Simulation summary

dolomite CaMg(CO3)2 (space group R-3) | r2SCAN, Reuss's bound at 300 K | bulk modulus: 89 GPa; vs measured: bulk modulus 94.9 GPa (dolomite)
wolframite InTaO4 | PET-OMat, Reuss's bound at 300 K, on a structure that the potential relaxed and DFT didn't | bulk modulus: 162 GPa; vs measured: bulk modulus 179 GPa (powder, X-ray diffraction under pressure)
monoclinic NaNiO2 | PBE+U | bulk modulus: 94 GPa; vs measured: bulk modulus 119.6 GPa (monoclinic Jahn-Teller distorted layered, 290 K, high-pressure neutron powder diffraction)
calcite CaCO3 | LDA, Reuss's bound, as under hydrostatic pressure | bulk modulus: 87 GPa; vs measured: bulk modulus 69 GPa (calcite, 298 K)